Computed values

DFT (PBE) predicts that MoWO6 (P21/m) has a theoretical energy gap of 0.1 eV. B3LYP predicts that Ti3SrBa2O9 (Pm) (+1.2% biaxial strain in the (001) plane) has a theoretical energy gap of 3.6 eV. GW (G₀W₀@PBE) gives TiZrBa2O6 (P4/mmm) a theoretical energy gap of 3.6 eV. Experiment gives TiZrBa2O6 (alloy, Pm-3m) a band gap of 3.3 eV (diffuse reflectance). r2SCAN meta-GGA predicts that BaTaO3 (Pm-3m) (+1% biaxial strain in the (111) plane) has a theoretical energy gap of 0.0 eV. DFT (PBE) predicts that Si2GeSn (R3m) (-1.5% uniaxial strain along [11-20], other dimensions held) has a theoretical energy gap of 0.0 eV. HSE06@PBE predicts that Al3YN4 (Pm) has a theoretical energy gap of 3.5 eV. DFT (PBEsol) gives Mg3ZnS4 (Cmmm) a theoretical energy gap of 1.2 eV. PBE+rVV10L gives LaOBiS2 (P4/nmm) (+1.5% uniaxial strain along [110], other dimensions held) a theoretical energy gap of 0.9 eV. Experiment gives unstrained LaOBiS2 (tetragonal layered, CeOBiS2 type, P4/nmm) a band gap of 1.0 eV (powder, diffuse reflectance). HSE06@PBE predicts that NaRbHI (P4mm) (+2% uniaxial strain along [001], other dimensions held) has a theoretical energy gap of 4.3 eV. PBE+D3(BJ) predicts that Cs2RbInF6 (Fm-3m) (-4.5% uniaxial strain along [111], other dimensions held) has a theoretical energy gap of 5.7 eV. DFT (PBEsol) gives VTi2HfO8 (Pm) (remark: doubtful: the gap is so narrow that the bands may be crossed or inverted) a theoretical energy gap of 0.1 eV. LAK gives CdI2-type hafnium disulfide a theoretical energy gap of 1.4 eV. When HfS2 (P-3m1) is measured, the band gap is 2.0 eV (indirect). HSE06 hybrid DFT predicts that ScAlO3 (R-3) has a theoretical energy gap of 6.5 eV. HSE06@PBE predicts that SnGe2SiO8 (P2/m) (+0.5% biaxial strain in the (001) plane) has a theoretical energy gap of 3.5 eV. PBE+D3 gives CdZn2S3 (R3) (+1% biaxial strain in the (0001) plane) a theoretical energy gap of 1.5 eV. DFT (PBEsol) gives Ti2ZrHfSi4 (Pmm2) a theoretical energy gap of 0.0 eV. r2SCAN meta-GGA gives cubic BaTiO3 (Pm-3m) a theoretical energy gap of 2.1 eV. As measured, it has a band gap of 3.41 eV (thermal gap from high-temperature equilibrium conductivity (above 600 C), conductivity minimum vs PO2). DFT (PBEsol) predicts that TiCe (R-3m) has a theoretical energy gap of 0.0 eV. DFT (PBEsol) predicts that Al5GaAs6 (Pmm2) (+2% uniaxial strain along [010], other dimensions held) has a theoretical energy gap of 1.2 eV. DFT (PBE) gives Os4Al13 (C2/m) (+1.5% uniaxial strain along [100], other dimensions held) a theoretical energy gap of 0.0 eV. When unstrained Os4Al13 (C2/m) is measured, the band gap is 0 eV (a metal, no gap). HSE06 hybrid DFT predicts that a sheet of GeSSe (+1.5% biaxial strain in its plane) has a theoretical energy gap of 0.9 eV. HSE06@PBE gives 8H-silicon carbide (P63mc) (-0.75% biaxial strain in the (0001) plane) a theoretical energy gap of 2.7 eV. When unstrained SiC (8H, P63mc) is measured, the band gap is 2.86 eV (indirect, exciton gap). optB88-vdW gives cubic SrHfO3 (Pm-3m) a theoretical energy gap of 3.8 eV. Measurements on it find a band gap of 6.1 eV (cubic perovskite). GW (G₀W₀@PBE) predicts that In2SeS (P-6m2) has a theoretical energy gap of 1.1 eV. HSE06@PBE gives open-framework silicon (Si24) (+3% biaxial strain in the (100) plane) a theoretical energy gap of 1.0 eV. Measurements on unstrained Si (open-framework Si24, Cmcm) find a band gap of 1.3 eV (quasidirect). r2SCAN meta-GGA gives SnCu2Ag (Pmm2) a theoretical energy gap of 0.0 eV. DFT (PBEsol) gives CaBeS4 (P21/c) a theoretical energy gap of 1.8 eV. optB88-vdW gives a 2D slab of WMoTe4 a theoretical energy gap of 1.0 eV. DFT (PBEsol) predicts that holmium arsenide (Fm-3m) (-3% biaxial strain in the (110) plane) (remark: not the ground state) has a theoretical energy gap of 0.0 eV. LAK gives AlIn4N3Sb2 (R3m) a theoretical energy gap of 0.0 eV. PBE0 gives Hf3GeO8 (P-43m) a theoretical energy gap of 6.9 eV. PBE+D3(BJ) gives W4SSe7 (P3m1) (+1.2% uniaxial strain along [1-100]) a theoretical energy gap of 0.7 eV.